Computed values

Q: What does optB88-vdW give for a Te atom occupying a P lattice site (TeP) in HfP₂S₆ in Fdd2 (1 of 8 replaced)?
A: The net μ_spin per cell is 0.998 Bohr magnetons and the largest local spin magnetic moment μ_spin is 0.161 Bohr magnetons.

Q: What does r2SCAN give for a Fe atom occupying a Co lattice site (FeCo) (site 6 of 7) in Ru₂Co₇Cu₇ in P3m1 (4.76% Fe-doped)?
A: The D(E) averaged from about 0.4 eV below to about 0.4 eV above EF is 0.641 states/eV per atom, the electron spin polarization in an energy window around EF is -37.71 %, the net μ_spin per cell is 39.18 Bohr magnetons and the largest local spin magnetic moment μ_spin is 3.074 Bohr magnetons.

Task: estimate the r2SCAN result for Cs2TeO3 in P3.
Answer: lattice parameter along the a axis 6.800 Å and c lattice constant 7.984 Å

Q: What does HSE06 give for Ag2HgSiSe3Te in Cm?
A: The formation energy is -0.32 eV/atom.

Q: What does HSE06 give for a neutral vacancy on the Cu sublattice (VCu) in L13 Pt₃Cu (32-site supercell)?
A: The D(E) averaged from about 0.4 eV below to about 0.4 eV above EF is 0.621 states/eV per atom.

Task: estimate the MACE-MPA-0 (machine-learned potential) result for Ir₂InGa(110) in P4/mmm (10.5 Å thick layer).
Answer: E_surf 1.36 J m-2

Task: estimate the HSE06 result for Y₄InSe₃(100) in I4/mmm (11.6 Å thick layer) (remark: doubtful).
Answer: D(E) averaged from about 0.2 eV below to about 0.2 eV above EF 0.272 states/eV per atom

Q: What does r2SCAN give for a neutral Sb interstitial in La3Sb in Pm-3m (32-atom cell, Sb-rich) (remark: doubtful: the cell, or its vacuum, may be too small for this result)?
A: The formation energy is 0.67 eV.

Q: What does LDA give for the (101) surface of Cu2ZnBr4 in I-42m (10.0 Å film)?
A: The conduction band minimum below the vacuum level is 3.69 eV.

Q: What does HLE16 give for a neutral Se vacancy (next to 1 Ag and 1 Se) in CsAgSe4 in P212121 (24-atom cell)?
A: The calculated max. energy gap near EF is 1.333 eV and the calculated E_gap (HOMO-LUMO) is 1.333 eV.
Experiment gives undoped CsAgSe4 (P212121) a band gap of 1.63 eV (optical diffuse reflectance).

Q: What does PBEsol give for Ni₆Zn₂N(111) in Fm-3m (16.6 Å thick layer)?
A: The E_surf is 1.96 J m-2.

Task: estimate the PBEsol result for Cd₂Zn₃Te₂Se₃ in Cm.
Answer: cell volume per atom 26.9 Å³/atom

Task: estimate the PBEsol+DMFT result for a Re atom occupying a Mn lattice site (ReMn) in CrB-type manganese monoboride (1 of 12 replaced).
Answer: largest persistent d-electron local moment in the paramagnet 1.446 Bohr magnetons and maximum instantaneous local moment of a d shell 2.337 Bohr magnetons

Q: What does PBEsol give for VGa2O4 in Imma?
A: The D(E) averaged from about 0.4 eV below to about 0.4 eV above EF is 0.360 states/eV per atom and the largest local spin magnetic moment μ_spin is 1.937 Bohr magnetons.

Task: estimate the r²SCAN+D3(BJ) result for Br substituting for O in AgNCO in P21/m (1 in 8).
Answer: substitution energy 0.59 eV

Task: estimate the PBEsol result for Y₄CuZn₂Ga(11-20) in R-3m (9.9 Å thick layer).
Answer: D(E) averaged from about 0.2 eV below to about 0.2 eV above EF 1.060 states/eV per atom

Q: What does HSE06 give for a Re atom occupying a Zr lattice site (Re_Zr) in cubic zirconium vanadate in Pa-3 (1 of 4 replaced)?
A: The calculated max. energy gap near EF is 2.955 eV.
Measurements on undoped ZrV2O7 (Pa-3) find an optical gap of 2.05 eV (ceramic, 298 K, UV-vis absorption).

Task: estimate the PBEsol result for YbAu₃(001) in Pmmn (10.4 Å thick layer).
Answer: average distance from each atom to its closest neighbor 2.872 Å, geometric slab thickness excluding atomic radii 8.584 Å and separation of the closest pair of atoms 2.808 Å

Task: estimate the HSE06+D3(BJ) result for a Se atom occupying a S lattice site (SeS) (site 3 of 6) in Bi₃InS₆ in Cm (1 of 18 replaced) (remark: doubtful: it includes the strain energy of another functional's geometry).
Answer: substitution energy 0.12 eV

Q: What does PBEsol give for LaHfAs₂ in R-3m?
A: The lowest zone-center optical phonon frequency (negative if imaginary) is 102.4 cm^-1.

Q: What does r²SCAN+SOC give for the (010) surface of Mg2Cd3Se2Te3 in Cm (6.7 Å film) (remark: doubtful: it includes the strain energy of another functional's geometry)?
A: The E_surf is 0.38 J m-2.

Q: What does HSE06 give for TaIr₄Al₅ in P4/mmm?
A: The D(E) averaged from about 0.2 eV below to about 0.2 eV above EF is 0.150 states/eV per atom.

Task: estimate the PBEsol result for an As atom occupying a S lattice site (AsS) (next to 1 Ti and 2 Zr) in a sheet of Zr₃TiS₈ (1 of 24 replaced).
Answer: calculated max. energy gap near EF 0.272 eV and calculated E_gap (HOMO-LUMO) 0.000 eV

Task: estimate the r²SCAN+rVV10 result for a Fe atom occupying a Mg lattice site (FeMg) in Ba₂MgRuO₆ in Fm-3m (1 of 4 replaced) (remark: not the ground state).
Answer: D(E) averaged from about 0.4 eV below to about 0.4 eV above EF 0.315 states/eV per atom, electron spin polarization in an energy window around EF 93.82 %, net μ_spin per cell 14 Bohr magnetons and largest local spin magnetic moment μ_spin 3.985 Bohr magnetons